DFT results

At the hybrid DFT (HSE06) level, Dy$_{4}$MgS$_{7}$ (#12) (remark: 4f levels left out) shows a computed smallest direct band-gap energy E$_{g}$,dir of 1.99 eV. According to hybrid DFT (HSE06), Tb$_{3}$In$_{5}$S$_{12}$ (#11) has an optical dielectric constant of 6.70, a lowest zone-centre optical mode frequency of 20 1/cm and an ω$_{max}$(Γ) with LO–TO splitting of 377 1/cm. At the r²SCAN+U level, terbium orthoferrite (#62) shows an average volume per atom of 11 Å³ per atom. In experiments on TbFeO3 (Pnma), the volume is 11.39 Å³/atom (diffraction). According to DFT (r2SCAN), SrSb$_{3}$O$_{7}$ (#62) has a density ρ of 5.34 g/cm^3, an energy relative to competing phases of 252 meV/atom, a cohesive energy (E$_{coh}$) of 4.33 eV/atom and an electronic DOS g(E$_{F}$) of 0.09 per eV per atom. According to DFT (r2SCAN), Ti$_{3}$TaAl$_{2}$C$_{2}$ (#156) has a rigidity modulus of 130 GPa and a modulus of elasticity of 307 GPa. According to DFT (r2SCAN), Y$_{5}$Mg$_{4}$Ru$_{4}$ (#139) has a magnetic moment of 0.0 Bohr magnetons per atom. According to DFT (r2SCAN), TiWZn (#129) has a computed bandgap energy of 0.0 eV. According to DFT (PBEsol), Ca$_{4}$InO$_{5}$ (#87) has an E$_{f}$ of -2.6 eV/atom. At the HSE06, on the structure from r²SCAN+U, of the electrons alone, at long wavelengths level, Li8CoO6 (P63cm) shows a linear birefringence of 0.000 and an optical refractive index of 1.806. According to Boltzmann equation in r²SCAN+rVV10, CaCd2ZnSe4 (I-4) has a proportion of κ$_{L}$ due to wave-like phonon tunnelling at 300 K (Boltzmann equation, r2SCAN) of 6.04 %, a κ$_{L}$,max/κ$_{L}$,min (r2SCAN+vdW, 300 K) of 1.29, a lattice thermal conductivity along the least conductive direction at 300 K (dispersion-corrected r2SCAN) of 1.63 W/m-K, a mean relative phonon linewidth at 300 K (dispersion-corrected r2SCAN) of 2.4 % and an average lattice thermal conductivity at 300 K from the Boltzmann transport equation with r2SCAN of 1.95 W/m-K. At the r²SCAN+U level, SrV$_{4}$O$_{9}$ (#85) shows a phonon mean free path at 50% cumulative lattice thermal conductivity at 600 K (BTE, r2SCAN+U) of 20.3 nm and a four-phonon contribution to the total scattering rate of heat-carrying phonons at 600 K (BTE, r2SCAN+U) of 12.6 %. According to DFT (r2SCAN), ZrTiC$_{2}$ (#166) has a magnetic moment of 0.0 Bohr magnetons per atom. According to r²SCAN+rVV10, YBiO$_{3}$ (#161) has a density ρ of 7.41 g/cm^3, an energy relative to competing phases of 62 meV/atom and a cohesive energy (E$_{coh}$) of 5.68 eV/atom. At the DFT (r2SCAN) level, Ca$_{2}$(O$_{2}$)F$_{2}$ (#12) shows a density ρ of 3.18 g/cm^3, an energy relative to competing phases of 5 meV/atom and a cohesive energy (E$_{coh}$) of 5.13 eV/atom. At the DFT (r2SCAN) level, Y$_{3}$Mg$_{2}$Os (#65) shows a rigidity modulus of 32 GPa and a modulus of elasticity of 80 GPa. According to DFT (r2SCAN), V$_{3}$N$_{2}$ (#167) has an average volume per atom of 10 Å³ per atom.